Computed values

At the HSE06 hybrid DFT level, Ga2Se2S (space group I41md) shows a median optical transition energy of 6.779 eV. At the HSE06 hybrid DFT level, monoclinic ordered In2Te0.5S0.5 (space group Cm) ((1,1) superlattice) (remark: doubtful: it includes the strain energy of another functional's geometry) shows a formation enthalpy of -0.24 eV/atom. According to GGA-PBEsol, tetragonal ordered Cr2Al0.5Ga0.5 (space group P4/mmm) ((1,1) superlattice) (remark: doubtful) has a V/N of 12.2 Å^3/atom. At the LAK level, orthorhombic Bi2PbSnO4Cl2 (space group Amm2) shows a directionally averaged hole effective mass (harmonic mean) of 2.068 m₀. According to r2SCAN+rVV10, a two-dimensional crystal of TaSe2 (bilayer, 0° twist, Se over deeper-lying Se) has a workfunction of 4.81 eV. According to DFT-LDA, cubic AlLaO3 has a V/N of 10.5 Å^3/atom. In the lab, it shows a volume of 11.11 Å³/atom (diffraction). According to HSEsol, tetragonal BiIn2CoLa (space group P4/mmm) has a density of states within about 0.4 eV of the Fermi energy of 0.467 states/eV per atom, a GH of 28.55 GPa, a Hill Young's modulus EH of 75.91 GPa, an elastic stiffness c11 of 149.3 GPa, an elastic stiffness c12 of 41.06 GPa and an elastic stiffness c13 of 40.19 GPa. According to PET-OMat-S (machine-learned potential), tetragonal ordered Ta0.5Nb0.5Co3 (space group P4/mmm) ((2,2) superlattice) has a V/N of 12.1 Å^3/atom. At the SevenNet-0 (machine-learned potential) level, orthorhombic NbScO4 (space group P2_12_12) shows a V/N of 12.1 Å^3/atom. At the HSE06 hybrid DFT level, tetragonal Na2K2PoTe (space group P4/nmm) ((2,2) superlattice) shows a median optical transition energy of 5.340 eV. According to SevenNet-l3i5 (machine-learned potential), tetragonal RhMo (space group P4/mmm) has a formation enthalpy of -0.16 eV/atom. At the AM05 level, A15 Nb3Te shows a density of states within about 0.4 eV of the Fermi energy of 0.510 states/eV per atom. According to rev-vdW-DF2, trigonal PtTeS (space group P3m1) has a formation enthalpy of -0.39 eV/atom. According to HSE06 hybrid DFT, orthorhombic Mo2SiP (space group Pmc2_1) ((1,1) superlattice) has a computed band gap of 0.00 eV. At the HSE06 hybrid DFT level, trigonal InAg3Mg2 (space group P-3m1) (remark: doubtful: it includes the strain energy of another functional's geometry) shows a formation enthalpy of -0.20 eV/atom. At the r2SCAN meta-GGA level, Cu2AgIn (space group Pmmn) (remark: doubtful: it includes the strain energy of another functional's geometry) shows a formation enthalpy of 0.03 eV/atom. According to r2SCAN meta-GGA, orthorhombic Pt3Zn3Ta2 (space group Pmc2_1) ((2,2) superlattice) has a mean bond length at the Pt site for 12-fold coordination of 2.808 angstrom. According to rev-vdW-DF2, a two-dimensional crystal of FeCl2 has a formation enthalpy of -0.79 eV/atom. At the HSE06 hybrid DFT level, VSnO4 (space group Cmmm) (1 + 1 superlattice) (remark: doubtful: it includes the strain energy of another functional's geometry) shows a formation enthalpy of -2.11 eV/atom. According to GGA-PBEsol, Sr4GeSi3 (space group Pmm2) has a V/N of 27.0 Å^3/atom. According to AM05, tetragonal BiNiRhSrSb (space group P4/nmm) ((1,1) superlattice) has a computed band gap of 0.00 eV. According to HSE06 hybrid DFT, tetragonal AuTi2 (space group I4/mmm) has a formation enthalpy of -0.36 eV/atom. At the r2SCAN meta-GGA level, monoclinic PdNiMgSrSi2 (space group P2/c) ((2,2) superlattice) shows a mean bond length at the Ni site for 7-fold coordination of 2.487 angstrom and a mean bond length at the Pd site for 7-fold coordination of 2.603 angstrom. According to GGA-PBEsol, orthorhombic YSe2 (space group Immm) has a computed band gap of 0.00 eV.